| Compound | Space group | System | measured | Method | Remark | Result |
|---|---|---|---|---|---|---|
| MgMo2O4 | Fd-3m | - | - | r2SCAN+U | - | modulus of rigidity 43 GPa; modulus of elasticity in tension 118 GPa |
| Cs2Se2O7 | P21 | - | - | DFT-r2SCAN | - | cell volume per atom 19.9 Å³ per atom |
| MoSbO5 | C2/c | - | - | r2SCAN+rVV10 | - | heat of formation -1.82 eV/atom |
| NiSi2O5 | Pbcn | - | - | r2SCAN+U | - | cell volume per atom 11.7 Å³ per atom |
| Hf2ZrWN6 | Pmm2 | - | - | DFT-r2SCAN | - | incompressibility 280 GPa |
| Zn2VO(PO4)2 | I4cm | - | - | r2SCAN+U | - | theoretical band-gap energy 3.05 eV |
| Na4SrLa3Ta2V6O24 | P1 | - | - | DFT-r2SCAN | - | volumetric mass density 5.99 g/cc; E_hull (compound itself excluded from the hull) 19 meV atom⁻¹; atomization energy per atom 6.22 eV/atom; density of states at the Fermi energy 0.09 per eV per atom |
| MnIrAl | P4/mmm | - | - | DFT-r2SCAN | - | modulus of rigidity 94 GPa; modulus of elasticity in tension 236 GPa |
| Bi (bismuth) | P-3c1 | - | Bi (R-3m): volume 35.07 Å³/atom (78 K, diffraction) | r2SCAN+rVV10 | - | cell volume per atom 39.3 Å³ per atom |
| Bi2CrSbS6 | P21/m | - | - | r2SCAN+rVV10 | - | heat of formation -0.55 eV/atom |
| Cu2Cr2GeO6 | C2/m | bands: r2scan, kelvin: 600 | - | r2SCAN+DMFT on the frontier bands at 600 K, paramagnetic | - | PM-phase bandgap E_g with the frontier bands treated in DMFT 3.6 eV; screened local moment along a single axis in paramagnetic frontier-band DMFT 3 Bohr magnetons |
| orthorhombic lithium indium diselenide | - | - | density 4.47 g/cm³ (orthorhombic) | r2SCAN+rVV10 | - | volumetric mass density 4.48 g/cc; E_hull (compound itself excluded from the hull) -54 meV atom⁻¹; atomization energy per atom 3.44 eV/atom |
| Cu3(SeO3)2F2 | C2/m | - | - | r2SCAN+U+rVV10 | - | largest local moment 0.74 Bohr magnetons; μ_0M_s 0.00 T; FM stabilisation energy against the most favourable competing order -40 meV per magnetic atom |
| BaMg2Sb2 | P-3m1 | - | - | HSEsol | - | theoretical band-gap energy 1.31 eV |
| MgB12H9 | C2 | - | - | DFT-r2SCAN | - | heat of formation -0.25 eV/atom |
| Mn3SiB | P-6m2 | - | - | DFT-r2SCAN | - | volumetric mass density 5.80 g/cc; E_hull (compound itself excluded from the hull) 376 meV atom⁻¹; atomization energy per atom 4.13 eV/atom; density of states at the Fermi energy 0.32 per eV per atom |
| rhombohedral lanthanum aluminate | - | (10-14) slab | - | DFT-r2SCAN | - | ionisation energy 6.43 eV |
| orthorhombic iron diselenide | - | - | - | derived from r2SCAN and from the RPA on formation and cohesion (on r2SCAN's orbitals) | - | random-phase approximation energy of formation relative to the DFT value -0.12 eV/atom |
| Mn3As4 | C2/m | - | - | DFT-r2SCAN | - | modulus of rigidity 36 GPa; modulus of elasticity in tension 90 GPa |
| Zr2TiO6 | P21/c | - | - | DFT-r2SCAN | - | heat of formation -3.58 eV/atom |
| BaPdAs2 | Cmcm | - | - | DFT-r2SCAN | - | cell volume per atom 23.6 Å³ per atom |
| zinc-blende aluminum phosphide | - | - | bulk modulus 95 GPa | LAK | - | incompressibility 90 GPa |
| Li13Co8Ni8H15 | I4/mmm | - | - | DFT-r2SCAN | the magnetic order is undecided | magnetic moment per atom 0.46 μB/atom |
| AlF | P1 | - | - | DFT-r2SCAN | - | cell volume per atom 12.8 Å³ per atom |
| MnCuSb | F-43m | - | - | DFT-r2SCAN | - | volumetric mass density 7.08 g/cc; E_hull (compound itself excluded from the hull) 28 meV atom⁻¹; atomization energy per atom 3.35 eV/atom; density of states at the Fermi energy 0.09 per eV per atom |
| RhC2O5 | Pbam | - | - | r2SCAN+rVV10 | - | heat of formation -1.09 eV/atom |
| Ni8Ga7Ge | R3 | - | - | DFT-r2SCAN | - | heat of formation -0.39 eV/atom |
| LaFe2Ge2 | I4/mmm | - | - | DFT-r2SCAN | - | magnetic moment per atom 1.09 μB/atom |
| TiWF6 | P-1 | - | - | DFT-r2SCAN | - | theoretical E_g^dir 0.69 eV |
| NaTcO(AsO4) | Pnma | - | - | DFT-r2SCAN | - | magnetic moment per atom 0.00 μB/atom |
| Zn2SnO4 (zinc orthostannate) | C2/m | - | - | r2SCAN+rVV10 | - | cell volume per atom 12.1 Å³ per atom |
| Mg5N2Te2 | P4/mmm | - | - | r2SCAN+rVV10 | - | volumetric mass density 4.20 g/cc; atomization energy per atom 3.52 eV/atom |